Calculated properties

Crystal; Space group; System; experiment; Method; Remark; Highest-frequency Γ mode without LO–TO splitting [cm⁻¹]
3C-SiC; F-43m; (110) in-plane biaxial strain of -1.5%; unstrained SiC (3C (zinc blende), F-43m): highest zone-centre phonon 797.5 cm⁻¹ (292 K, FTIR reflectance); DFT-PBEsol; without LO-TO splitting; 820
YRh2Si2; I4/mmm; under 2 GPa; -; MACE-MPA-0 (machine-learned potential); without LO-TO splitting; 430
FeCoNi; Imm2; -; -; SevenNet-l3i5 (machine-learned potential); without LO-TO splitting; 252
SrHCl; P63/mmc; -; -; DFT-PBEsol; without LO-TO splitting; 1024
Co4B3; C2/c; -; -; PET-OMat-S (machine-learned potential); without LO-TO splitting; 721
Ta2S5; Pmmn; -; -; DFT-PBEsol; without LO-TO splitting; 522
La4Y2O9; R3; +0.5% biaxial strain in the (0001) plane; -; DFT-PBEsol; without LO-TO splitting; 537
WTiSi2; Pmc21; -; -; PET-OMat-S (machine-learned potential); without LO-TO splitting; 436
GaAlPSb; I212121; -; -; SevenNet-0+D3(BJ) (machine-learned potential); without LO-TO splitting; 401
ordered Hf0.5Ti0.5NbN2; Pmm2; -; -; MACE-MPA-0 (machine-learned potential); without LO-TO splitting; 607
sphalerite (ZnS); -; (001) in-plane biaxial strain of -1%; unstrained ZnS (F-43m): highest zone-centre phonon 278 cm⁻¹ (at 16 K, by Raman scattering); DFT-PBE; without LO-TO splitting; 280
Cr4GaSe8; F-43m; -; -; SevenNet-l3i5 (machine-learned potential); without LO-TO splitting; 272